Ba13Se9S3 (R3) / r2SCANh / volume: 37.2 Å3/atom
SiO2 (C2/m) / r2SCAN meta-GGA / volume: 10.2 Å3/atom; vs experimental value: SiO2 (P3221): volume 12.54 Å³/atom (diffraction)
CoO (C2/m) / r2SCAN+U / volume: 9.7 Å3/atom; vs experimental value: CoO (Fm-3m): volume 9.71 Å³/atom (diffraction)
Ba2Sc2Te5 (C2/m) / r2SCAN meta-GGA / volume: 36.6 Å3/atom
B2 MgPd / r2SCAN meta-GGA / volume: 15.7 Å3/atom; vs experimental value: volume 15.78 Å³/atom (diffraction)
NaSbO3 (Ima2) / r2SCAN meta-GGA / volume: 17.3 Å3/atom; vs experimental value: NaSbO3 (R-3): volume 12.92 Å³/atom (diffraction)
Cu2Cd(BO3)2 (I-42m) / r2SCAN+U / volume: 11.2 Å3/atom; vs experimental value: Cu2Cd(BO3)2 (P21/c): volume 10.79 Å³/atom (diffraction)
ErRu3O9 (R-3m) / r2SCAN meta-GGA / volume: 12.6 Å3/atom
Al2ZrS5 (I41/amd) / r2SCAN+rVV10 / volume: 20.3 Å3/atom
Re(NH3)2O(OH)2·2H2O (P-1) / r2SCAN+rVV10 / volume: 7.8 Å3/atom
TaPt2B (P6222) / r2SCAN meta-GGA / volume: 14.6 Å3/atom
YCu3O6 (C2/m) / r2SCAN meta-GGA / volume: 12.8 Å3/atom
ZrTi2Si (Cmcm) / r2SCAN meta-GGA / volume: 17.6 Å3/atom
Zn3O2Te (I4/mmm) / r2SCAN+rVV10 / volume: 14.3 Å3/atom
HfSnSe3 (Pnma) / r2SCAN meta-GGA / volume: 28.1 Å3/atom
Cs4NaPbNS3 (P1) / r2SCAN meta-GGA / volume: 36.9 Å3/atom
Co2InAlO6 (C2) / r2SCAN+U / volume: 10.4 Å3/atom
Sr2MnOS3 (P1) / r2SCAN meta-GGA / volume: 22.9 Å3/atom
MnGaSi (Pnma) / r2SCAN meta-GGA / volume: 12.1 Å3/atom
MgNH (P4/nmm), no spin / r2SCAN meta-GGA / volume: 11.3 Å3/atom; vs experimental value: MgNH (P6/m): volume 11.87 Å³/atom (300 K, diffraction)
Ta2Ni3CuGa2 (Pn-3m) / r2SCAN meta-GGA / volume: 13.2 Å3/atom
TmFe2Te4 (P-3m1) / r2SCAN meta-GGA / volume: 32.0 Å3/atom
Fe3GeH (Pm-3m) / r2SCAN meta-GGA / volume: 10.3 Å3/atom
CaRuO5 (P-1) / r2SCAN meta-GGA / volume: 14.1 Å3/atom